Calculated properties

calcium nickel boride CaNi4B (P6/mmm), (11-22) facet, spin-paired calculation; PBEsol; work function Φ: 3.86 eV
titanium indium carbide Ti9In4C6 (P6_3/mmc), (0001) facet; r²SCAN; work function Φ: 4.19 eV
Mo-Ga compound MoGa2 (Cmcm), (131) facet; r²SCAN; work function Φ: 4.42 eV
samarium cobalt ruthenium boride SmCo2RuB2 (Cmmm), (201) facet; r²SCAN; work function Φ: 3.72 eV
Sr3NTe (110) (Pm-3m); r²SCAN; work function Φ: 2.74 eV
Sm-Ni-Bi compound Sm5NiBi2 (Pbam), (201) facet, spin-paired calculation; r²SCAN; work function Φ: 3.07 eV
ThNi2Ir3 (P6/mmm), (21-30) surface, no spin; r²SCAN; work function Φ: 4.06 eV
Zr-Ga compound ZrGa2 (I4_1/amd), (001) facet; r²SCAN; work function Φ: 3.90 eV
Ni9Ir2Zn (P-3m1), (20-21) surface; r²SCAN; work function Φ: 5.04 eV
barium silver oxide Ba2Ag2O5 (P4_2/m), (100) facet; r²SCAN; work function Φ: 3.24 eV
iridium osmium oxide IrOs2O6 (P4_2/mnm), (103) facet; r²SCAN; work function Φ: 5.04 eV
magnesium molybdenum silicide MgMo2Si2 (P4/mbm), (211) facet; r²SCAN; work function Φ: 4.33 eV
scandium nickel silicide Sc2NiSi6 (Cmmm), (150) facet, spin-paired calculation; r²SCAN; work function Φ: 4.10 eV
Hf26N35 (C2/m), (20-1) surface; r²SCAN; work function Φ: 5.71 eV
Ti16N17 (P-1), (301) surface; r2SCAN+rVV10; work function Φ: 2.98 eV
W3ReN8 (P-6m2), (0001) surface; r²SCAN; work function Φ: 7.10 eV
strontium germanide Sr3Ge2 (P4/mbm), (201) facet; r²SCAN; work function Φ: 2.91 eV
titanium indium boride TiInB (Cmcm), (010) facet; r²SCAN; work function Φ: 3.70 eV
Ta-Hg-Ga compound TaHg2Ga (P4/mmm), (101) facet; r²SCAN; work function Φ: 4.31 eV
Zr-Mn-Fe compound ZrMnFe (Imma), (110) facet; r²SCAN; work function Φ: 3.67 eV
Pd12GaTe20Cl3 (P-3m1), (0001) surface; r2SCAN+rVV10; work function Φ: 6.14 eV
B2 YRh (110) (Pm-3m); r²SCAN; work function Φ: 3.59 eV
Ca2N (R-3m), (01-18) surface; r2SCAN+rVV10; work function Φ: 2.63 eV [measured: Ca2N (R-3m): work function = 2.6 eV (photoemission)]
Ta2CN2H2 (R-3m), (0001) surface; r2SCAN+D4; work function Φ: 2.34 eV